DFT results

Measurements on Fe3Se4 (monoclinic Cr3S4 type, C2/m) find an ordered moment of 2.27 μB (powder, for Fe, 4.2 K, neutron diffraction). Calculations on monoclinic Fe3Se4 (C2/m) (spins ferromagnetic) with DFT-PBE yield a density of electronic states g(E) within roughly 0.4 eV on either side of the Fermi level of 0.838 states/eV per atom, a near-E_F spin polarization of -20.95 % and a highest spin moment of any atom of 1.176 μ_B. With DFT-PBEsol, we obtain for cubic AuCa6SiN2 (Fm-3m) a bulk modulus B_0 of 61 GPa. Experiment gives unstrained Al2O3 (corundum, R-3c) a highest zone-centre phonon of 751 cm⁻¹ (ceramic, Raman backscattering). With PET-MAD-S 1.6+D3(BJ) (machine-learned potential), we obtain for rhombohedral Al2O3 (R3m) (+2.4% uniaxial strain along [0001], other dimensions held) (remark: without LO-TO splitting) a highest phonon wavenumber at q = 0 (without LO–TO splitting) of 877 cm⁻¹. Calculations on rhombohedral GeSiCSn (R3m) with PET-OMat-S (machine-learned potential) (remark: doubtful: it includes the strain energy of another functional's geometry) yield a heat of formation of 0.46 eV per atom. With DFT (r2SCAN), we obtain for trigonal AlScAs2 (P3m1) a heat of formation of -0.81 eV per atom. With TPSS, we obtain for orthorhombic Ti3TaSi4 (Pmm2) (on the lattice of ZrTi3Si4) a density of electronic states g(E) within roughly 0.2 eV on either side of the Fermi level of 0.623 states/eV per atom. In the lab, Ge (Ia-3) shows a density of 5846 kg/m³ (δ, cubic, metastable, decompressed from high pressure) and a = 6.932 Å (BC8, 298 K, metastable, recovered from high pressure, powder X-ray diffraction). With DFT-PBEsol, we obtain for Ge (Ia-3) a density of 5.780 g cm⁻³, a ⟨d_NN⟩ of 2.454 Å, an a-axis lattice constant of 6.937 Å and an avg. NN distance at the Ge site (4 neighbors) of 2.483 Å. As measured, Tl3AsSe3 (R3m) at ambient pressure has a band gap of 1.3 eV. With HSE06@PBE, we obtain for Tl3AsSe3 (R3m) (at 1 GPa) a calculated smallest direct gap of 0.963 eV. Calculations on tetragonal CaCs2H2Cl2 (P4/mmm) with r²SCAN+rVV10 yield a calculated smallest direct gap of 4.344 eV. With DFT-PBE, we obtain for tetragonal ordered In0.5Ga0.5As (P-4m2) (on the lattice of InGaP2) a hole effective mass (harmonic mean over directions) of 0.060 mₑ. As measured, InN (P63mc) has a formation enthalpy of -4.8 kcal/mol (298 K). With SevenNet-0 (machine-learned potential), we obtain for rocksalt InN (Fm-3m) a heat of formation of 0.25 eV per atom. Calculations on orthorhombic ordered HfNiGe0.5Si0.5 (Pmn21) with DFT (LDA) yield a calculated band gap E_g of 0.00 eV. As measured, HfSrO3 (Pnma) has a band gap of 6.1 eV (film, spectroscopic ellipsometry). Calculations on cubic HfSrO3 with RPBE yield a calculated smallest direct gap of 4.131 eV. Calculations on TaNbP2 (Imm2) (+1.6% biaxial strain in the (001) plane) with DFT-PBE (remark: without LO-TO splitting) yield a highest phonon wavenumber at q = 0 (without LO–TO splitting) of 387 cm⁻¹. With BLYP, we obtain for IrMn (Pm-3m) (on the lattice of IrAl) a magnetic moment of 1.96 μ_B/atom. With DFT-PBE, we obtain for orthorhombic MoW2Si6 (Immm) an a-axis lattice constant of 3.228 Å, a b-axis lattice constant of 7.877 Å, a cell length c of 9.685 Å, a density of 8.526 g cm⁻³ and a ⟨d_NN⟩ of 2.612 Å. With DFT-PBE, we obtain for trigonal CuAu2Ge3 (P-3m1) (+1.5% biaxial strain in the (0001) plane) a relative change in the (0001) interplanar spacing of -1.108 %. With DFT-PBEsol, we obtain for tetragonal ordered Rb0.5K0.5HgF3 (P4/mmm) an a-axis lattice constant of 4.533 Å, a cell length c of 9.066 Å, a density of 5.702 g cm⁻³ and a ⟨d_NN⟩ of 2.451 Å. With DFT (LDA), we obtain for a two-dimensional crystal of ordered In0.5Ga0.5S0.5Se0.5 (remark: doubtful) an EA of 4.61 eV. Calculations on PbSnSSe (R3m) with SCAN (remark: doubtful: it includes the strain energy of another functional's geometry) yield a relative energy E_rel (reference: P2/m ordering) of -9.549 meV per atom. As measured, ZnO (P63mc) at ambient pressure has a band gap of 3.2 eV (bulk). With DFT (LDA), we obtain for B4 ZnO (at 20 GPa) a calculated band gap E_g of 0.90 eV. With DFT-PBEsol, we obtain for Zn2SSe (P3m1) (at 2 GPa) an ε_s of 9.2. Calculations on rhombohedral CrY2CaO6 (R-3) with LAK yield a magnetic moment of 0.20 μ_B/atom. Calculations on cubic AlSb with r²SCAN+D3(BJ) yield a relative total energy (I-4m2 phase taken as zero) of -343.4 meV per atom.